Simulation summary

ordered Zr0.5Ti0.5S1.5Se0.5 (P3m1, trigonal) / DFT-r2SCAN / theoretical direct gap Eg,dir: 0.215 eV
SnGeSi4O12 (C2, monoclinic), at 2 GPa / GLLB-SC / theoretical direct gap Eg,dir: 6.964 eV
ordered Al0.25In0.75P (P-43m, cubic) / DFT-PBEsol / theoretical direct gap Eg,dir: 1.196 eV; vs experiment: Al0.25In0.75P (alloy, P63mc): band gap 2.05 eV (nanostructure, 300 K, cathodoluminescence)
GeSiO4 (Cmmm), at 3 GPa / HSE06@PBE / theoretical direct gap Eg,dir: 5.294 eV
BP (P-6m2), started as P-6m2 / GFN1-xTB (tight binding) / theoretical direct gap Eg,dir: 0.736 eV; vs experiment: BP (F-43m): smallest direct gap 4.25 eV (film, photo- and electroreflectance)
Bi2TaPO8 (Cm, monoclinic) / HSE06+D3(BJ) / theoretical direct gap Eg,dir: 4.365 eV
In3Se2S (Cm, monoclinic), +2% biaxial strain in the (100) plane / DFT-r2SCAN / theoretical direct gap Eg,dir: 0.798 eV
cotunnite-type SnCl2 (Pnma), +1.5% biaxial strain in the (100) plane / vdW-DF / theoretical direct gap Eg,dir: 3.346 eV; vs experiment: unstrained SnCl2 (Pnma): band gap 3.9 eV
CdSnO2 (P4mm, tetragonal) / DFT-PBE / theoretical direct gap Eg,dir: 1.146 eV
WSe2 (P63/mmc), on the lattice of WS2 / rev-vdW-DF2 / theoretical direct gap Eg,dir: 1.372 eV; vs experiment: unstrained WSe2 (2H, P63/mmc): smallest direct gap 1.73 eV
Cu4SiCO6 (C2, monoclinic), at 4 GPa / DFT-r2SCAN / theoretical direct gap Eg,dir: 1.723 eV
Cd2SSe (P-4m2) / DFT (LDA) / theoretical direct gap Eg,dir: 0.509 eV
ZnSiO3 (Ibam, orthorhombic), +1% uniaxial strain along [010] / HSE06@PBE / theoretical direct gap Eg,dir: 5.571 eV
AlBN2 (Imm2, orthorhombic) / DFT-HSE06 / theoretical direct gap Eg,dir: 3.998 eV
NaCl-type NaI, at 1 GPa / HSE06@PBE / theoretical direct gap Eg,dir: 4.734 eV; vs experiment: NaI (Fm-3m) at ambient pressure: band gap 5.89 eV
BeBi2TiO6 (P4mm) / DFT (LDA) / theoretical direct gap Eg,dir: 2.182 eV
MgZnO2 (Pmc21), +2% uniaxial strain along [100], other dimensions held / DFT-PBEsol / theoretical direct gap Eg,dir: 1.959 eV; vs experiment: MgZnO2 (alloy, P63mc): band gap 4.5 eV (film)
CdZnSe2 (P3m1), on the lattice of CdZnS2 / HSE06@PBE / theoretical direct gap Eg,dir: 1.915 eV; vs experiment: unstrained CdZnSe2 (alloy, F-43m): band gap 2.1 eV (experimental value quoted from Adachi's 2009 compilation)
InAlSe3 (R-3, rhombohedral) / mBJ / theoretical direct gap Eg,dir: 1.218 eV
ordered Ga0.25Al0.75N (P-43m, cubic), +5.4% shear strain between [001] and [110] / PBEsol0 / theoretical direct gap Eg,dir: 4.999 eV; vs experiment: Ga0.25Al0.75N (alloy, wurtzite, P63mc): band gap 5.25 eV (film, 300 K, deep-UV photoluminescence)
cubic PbTiO3 (Pm-3m) / r2SCANh / theoretical direct gap Eg,dir: 2.627 eV
ordered GaP0.25As0.75 (R3m, rhombohedral), +1% biaxial strain in the (0001) plane, other dimensions held / PBE0 / theoretical direct gap Eg,dir: 1.688 eV; vs experiment: GaP0.25As0.75 (alloy, F-43m): band gap 1.72 eV (film, photoluminescence)
CdZnSeTe (P3m1), +1.6% uniaxial strain along [11-20], other dimensions held / HSE06@PBE / theoretical direct gap Eg,dir: 1.486 eV
HfSn3S7Se (Pm, monoclinic), +1% uniaxial strain along [100] / B3LYP (remark: doubtful: the step to a band edge, which was taken from another method's bands, may not hold here) / theoretical direct gap Eg,dir: 1.601 eV
layered α-LiAlO2, +1% biaxial strain in the (0001) plane, other dimensions held / WC / theoretical direct gap Eg,dir: 6.245 eV
ordered In0.5Ga0.25Al0.25P (Cm, monoclinic) / DFT-HSE06 / theoretical direct gap Eg,dir: 2.095 eV
6H-ZnS / PBE+D3(BJ) / theoretical direct gap Eg,dir: 2.369 eV; vs experiment: band gap 3.84 eV (6H)
Ge2SiN4 (Pm, monoclinic) / HSE06@PBE / theoretical direct gap Eg,dir: 4.726 eV
InTe (P63/mmc) / r2SCAN+D3(BJ) / theoretical direct gap Eg,dir: 0.740 eV; vs experiment: InTe (P63/mmc): band gap 2.1 eV (film, 1 layer, scanning tunnelling spectroscopy)
PbSrHf2O6 (Pmm2, orthorhombic), on the lattice of BaSrHf2O6 / DFT-r2SCAN / theoretical direct gap Eg,dir: 3.877 eV
rutile TiO2 (P42/mnm) / DFT-HSE06 / theoretical direct gap Eg,dir: 3.265 eV; vs experiment: smallest direct gap 3.2 eV (rutile)
MoS2, sheet / PBE+SOC / theoretical direct gap Eg,dir: 1.709 eV